Computed values

Crystal; Symmetry; Method; Cell volume per atom [Å³/atom]; measured
TaAlB; Cmcm, #63; DFT-r2SCAN; 12.4; -
NaSmTe₂; R-3m, #166; DFT-r2SCAN; 32.8; -
Zr₄GeTe₃; Pm-3m, #221; DFT-r2SCAN; 24.0; -
α-Cu(IO₃)₂; -; r2SCAN+U+rVV10; 14.1; -
Cd₄Al₆O₁₂Te; I-43m, #217; DFT-r2SCAN; 15.7; -
zinc-blende HgTe; -; DFT-r2SCAN; 35.4; volume = 33.70 Å³/atom (diffraction)
ScWC2; R-3m; DFT-r2SCAN; 11.1; -
CaMg₂P₂; P-3m1, #164; r2SCAN+rVV10; 21.3; -
Pd₆Cd₂H; Fm-3m, #225; DFT-r2SCAN; 14.4; -
α-TiCr₂; -; DFT-r2SCAN; 13.2; TiCr2 (P63/mmc): volume = 14.05 Å³/atom (diffraction)
Ba₅Sb₂O₂; Cc, #9; r2SCAN+rVV10; 34.7; -
ScWN₃; R3c, #161; DFT-r2SCAN; 11.6; -
MgCd; Pmma, #51; r2SCAN+rVV10; 20.5; volume = 21.31 Å³/atom (diffraction)
LiNiMnO₄; Imma, #74; r2SCAN+U; 9.6; -
Nb₅Al₂C₃; R-3m, #166; optB88-vdW; 14.0; -
NaNbS₂; P6₃/mmc, #194; r2SCAN+rVV10; 17.7; volume = 17.81 Å³/atom (diffraction)